First-principles data

We ran PBEsol+SOC on rhombohedral GaCr2N (space group R3m, rhombohedral) (ferromagnetically ordered) and found that its near-Fermi-level density of states (DOS, window half-width ≈ 0.4 eV) is 1.036 states/eV per atom, its max. atomic spin moment m_s is 0.298 μB and its magnitude of the largest atomic orbital magnetic moment is 0.002 μB. When GaCr2N (P63/mmc) is measured, the ordered moment is 1.56 μB (for Cr, 6 K, neutron powder diffraction).